Computed values

Au8Y (I4/mmm, #139) | r2SCAN | mean atomic volume: 19 Å3/atom
H6LiPdSr2 (P4/mmm, #123) | r2SCAN | mean atomic volume: 11 Å3/atom
Al2Cu3Y (Cmmm, #65) | r2SCAN | mean atomic volume: 16 Å3/atom
V2Ni3P3 (Amm2) | r2SCAN | mean atomic volume: 13 Å3/atom
BaO (Cmcm) | r2SCAN | mean atomic volume: 23 Å3/atom
Fe2LiO3 (Immm, #71) | r2SCAN | mean atomic volume: 9 Å3/atom
La2ThBe3Si3 (P63/mcm) | r2SCAN | mean atomic volume: 20 Å3/atom
GePtS (Pca21, #29) | r2SCAN+rVV10 | mean atomic volume: 17 Å3/atom
Cl3La3P (Pm-3m, #221) | r2SCAN | mean atomic volume: 29 Å3/atom
ReO3-type CaF6Zr | r2SCAN | mean atomic volume: 19 Å3/atom
Br3GeRb (R-3, #148) | r2SCAN+rVV10 | mean atomic volume: 37 Å3/atom [measured: Br3GeRb (Pna21): volume = 34.80 Å³/atom (diffraction)]
GaInLi2O4 (Pc, #7) | r2SCAN+rVV10 | mean atomic volume: 12 Å3/atom
SrGaH5 (R32) | r2SCAN | mean atomic volume: 11 Å3/atom
Al2Cu4Pt (I4/mmm, #139) | r2SCAN | mean atomic volume: 13 Å3/atom
MgZnTiO4 (Imma) | r2SCAN | mean atomic volume: 11 Å3/atom
N3Na (I4/mcm, #140) | r2SCAN | mean atomic volume: 12 Å3/atom
CsHgS (I4/mmm, #139) | r2SCAN | mean atomic volume: 48 Å3/atom
LiMoO3 (Imm2) | PBEsol | mean atomic volume: 10 Å3/atom
AsNi2Po2 (P63/mmc, #194) | r2SCAN+rVV10 | mean atomic volume: 21 Å3/atom
ordered PbTe0.5Se0.5 (R-3m, #166) | LDA | mean atomic volume: 30 Å3/atom
CaS2Sn (R-3m, #166) | vdW-DF3-opt2 | mean atomic volume: 24 Å3/atom
K4InBr5 (I4/m) | vdW-DF-cx | mean atomic volume: 36 Å3/atom
Ac2HfMgO6 (P21/c, #14) | PBEsol | mean atomic volume: 13 Å3/atom
Ag3Cl4Cu (P-43m, #215) | r2SCAN | mean atomic volume: 25 Å3/atom